DFT results

Compound, Symmetry, Method, Average volume per atom [Å^3/atom], expt.
Al3MnY3Si2, #189, GGA-PBEsol, 19, -
ordered Zn0.3Cd0.1Hg0.6S0.2Te0.8, #8, Stillinger-Weber (force field), 30, -
indium antimonide, #136, PET-OMAD-S (machine-learned potential), 37, InSb (F-43m): volume 33.85 Å³/atom (diffraction)
CoZr3Ge2, #62, r²SCAN, 18, -